Simulation summary

We ran LDA on cubic SrVO₃ (-1.5% biaxial strain in the (110) plane, other dimensions held) (remark: doubtful) and found that its magnetization M is 0.04 μB per atom.
We ran PBEsol on HfRhSn (P-62m) and found that its ΔEf is -0.59 eV/atom.
When Si₃Ge₂Sn (Imm2, no. 44) (+1% biaxial strain in the (001) plane) is calculated with GFN1-xTB (tight binding), the volume is 24.4 Å³ per atom.
We ran PBE+U on LiTi₂Mn₆O₁₃ (R3̄, no. 148) and found that its highest spin magnetic moment among all atomic sites is 4.080 μ_B.
We ran PBEsol on InGa₂SbAs₂ (P3m1, no. 156) and found that its density ρ is 5.482 g/cm^3, its average nearest-neighbour interatomic distance is 2.532 angstrom, its lattice parameter a is 4.217 angstrom, its lattice parameter c is 10.34 angstrom and its Sb-site bond length averaged over the 4 nearest neighbours is 2.619 angstrom.
When NiCuAl₃ (P3m1, no. 156) is calculated with PBEsol, the lattice parameter a is 4.068 angstrom, the lattice parameter c is 4.891 angstrom, the density ρ is 4.814 g/cm^3, the average nearest-neighbour interatomic distance is 2.429 angstrom, the minimum first-shell distance around Cu is 2.444 angstrom and the first-shell Cu bond distance (max.) is 2.749 angstrom.
We ran r2SCAN on VNiCu (Imm2, no. 44) (-3% uniaxial strain along [001]) and found that its mean carrier speed at the Fermi energy is 4.062 10⁵ m/s.
When BaMoP2O8 (C2/m) is calculated with LAK, the highest spin magnetic moment among all atomic sites is 1.787 μ_B. In the lab, it shows an ordered moment of 1.42 μB (monoclinic yavapaiite-type, for Mo, 1.5 K, neutron powder diffraction).
When GeSi₆ (R3m, no. 160) (-1% biaxial strain in the (0001) plane) is calculated with PBEsol (remark: doubtful: a label or description may not fit the structure that was computed), the average electron effective mass is 0.26 m0.
When GeSi₈C (Imm2, no. 44) is calculated with LDA, the calculated VBM–CBM gap is 0.00 eV.
We ran PBE on a sheet of WMoSe₄ (-0.75% uniaxial strain in its plane, at right angles to a shortest lattice vector) and found that its ionisation energy is 5.19 eV.
We ran WC on ScGa₂AlN₄ (P3m1, no. 156) and found that its average electron effective mass is 0.24 m0.